Computed values

Crystal & Space group & Case & Method & Remark & Result & lab value \\
\hline
WPt6Ni & P4/mmm & v_{Pt}⁰ (next to 8 Pt and 4 W), pure-element reservoirs, 32-atom supercell & HSE & doubtful: it includes the strain energy of another functional's geometry & defect formation energy 1.5 eV & - \\
Nb2Rh5Pt5 & C2/m & (100) surface plane, t_film = 10.4 Å & r²SCAN & - & work function 4.6 eV & - \\
Sr2Sc4S5O3 & Amm2 & - & r²SCAN & - & hole mass (harmonic mean over directions) 0.851 m_e & - \\
IrNi3 & P4/mmm & (110) surface plane, t_film = 7.3 Å & PET-OMat-S (machine-learned potential) & - & surface energy 2.4 J/m2 & - \\
Ca5Mg & P-6m2 & H_{i}⁰, 24 atoms per supercell & r²SCAN-L & - & density of states within about 0.4 eV of the Fermi level 1.108 states/eV per atom & - \\
spinel nickel germanate & - & Cr_{Ge}, 1 of 4 replaced & r²SCAN+rVV10 & - & net spin moment of the cell 18 μB; largest spin moment on one atom 1.826 μB & - \\
NaLiTa2Te4 & C2/m & - & r²SCAN & - & volume 24 Å³/atom & - \\
Ga4PAsSb2 & Pmm2 & - & HSE & - & computed widest gap near the Fermi level 0.730 eV; computed gap between filled and empty levels 0.730 eV & - \\
pyrite-type iron ditelluride & - & (001) surface plane, t_film = 15.4 Å & vdW-DF3-opt2 & - & ionization energy 4.9 eV & - \\
NbCu2 & P6/mmm & Hf_{Nb}, 1 of 12 replaced & r²SCAN+rVV10 & - & substitution energy -0.5 eV & - \\
SrYBS4 & P2_1/m & v_{S}⁰ (site 2 of 3), pure-element reservoirs, 28-atom supercell & r²SCAN+D3(BJ)-ATM & - & defect formation energy 4.2 eV & - \\
CoPtNi6 & P-6m2 & v_{Ni}⁰ (site 2 of 2), 24 atoms per supercell & BEEF-vdW & - & density of states within about 0.4 eV of the Fermi level 1.465 states/eV per atom; spin polarisation near the Fermi level -68.68 %; net spin moment of the cell 17.25 μB; largest spin moment on one atom 1.878 μB & - \\
PtSiS & - & (100) film, around 9 angstroms thick, outermost sulfur swapped out for selenium & N12-SX & - & computed smallest direct gap 0.662 eV & - \\
AlB2-type niobium diboride & P6/mmm & - & EV93 & - & density of states within about 0.4 eV of the Fermi level 0.347 states/eV per atom & - \\
Ta2Mo2S7Te & P3m1 & neutral S vacancy (site 7 of 7), 36-atom cell & DFT-LDA & - & density of states within about 0.4 eV of the Fermi level 0.372 states/eV per atom & - \\
Sc2Pd2Sn & P4/mbm & - & DFT-LDA & - & density of states within about 0.4 eV of the Fermi level 0.530 states/eV per atom & - \\
Bi3SbS2Te4 & Pm & sheet, 1 monolayer & rVV10 & - & energy of formation -0.2 eV/atom & - \\
Zn4SiGeSe8 & I-4 & - & GGA-PBEsol & - & mean electron mass 0.43 m_e & - \\
Y2ZrRh3 & P-3m1 & (10-10) surface, 16.3 Å film & r²SCAN & - & mean distance to the nearest neighbour 2.791 Å; distance between the film's outermost nuclei 15.19 Å; shortest distance between two atoms 2.673 Å & - \\
Hf2CoCu3Al2 & P3m1 & v_{Cu}⁰ (next to 3 Al, 1 Co, 3 Cu and 4 Hf), pure-element reservoirs, 32-atom supercell & optB88-vdW & doubtful: it includes the strain energy of another functional's geometry & defect formation energy 1.2 eV & - \\
MgCdSSe & Pm & (010) surface plane, t_film = 14.6 Å & HSE12 & - & computed band gap 3.2 eV & - \\
Y3ScC2Se2 & P3m1 & (11-20) surface plane, t_film = 3.7 Å & HISS & - & computed band gap 2.1 eV & - \\
Ca2Ir2Al & Immm & - & r²SCAN & - & computed band gap 0.0 eV & - \\
Nb3Ni & Pm-3n & Co_{Ni}, 1 of 8 replaced & GGA-PBEsol & - & substitution energy 0.0 eV & - \\
PtCuAl & - & (110) film, around 8 angstroms thick, outermost copper swapped out for nickel & DFT-LDA & - & work function 5.0 eV & - \\
Zr3TiO8 & Cm & - & GGA-PBEsol & - & energy of mixing from TiO2 and ZrO2 in the C2/m structure 9.737 meV/atom & - \\
CaCu4In & F-43m & In_{Cu}⁰, 24 atoms per supercell & HSE12s & - & density of states within about 0.4 eV of the Fermi level 0.262 states/eV per atom & - \\
MoNiSi & Pnma & (100) surface plane, t_film = 11.9 Å & r²SCAN+rVV10 & - & density of states within about 0.2 eV of the Fermi level 0.616 states/eV per atom & - \\
ZnS & P3m1 & Hf substituting for Zn (site 2 of 8), 1 in 24 & r²SCAN+D3(BJ)-ATM & - & substitution energy 1.7 eV & - \\
cubic cadmium telluride & - & - & GGA-PBEsol & - & hole mass (harmonic mean over directions) 0.140 m_e; highest zone-centre vibration of the computed cell 148.8 cm⁻¹ & hole mass 0.72 mₑ (of the heavy hole) \\
Co2PtNi8 & C2/m & (001) surface, 5.4 Å film & PBEsol+SOC & - & computed band gap 0.0 eV & - \\
Mg4STe3 & Pmm2 & v_{Mg}⁰ (next to 4 Te), 32 atoms per supercell & r²SCAN+D3(BJ)-ATM & - & net spin moment of the cell 2 μB; largest spin moment on one atom 0.284 μB & - \\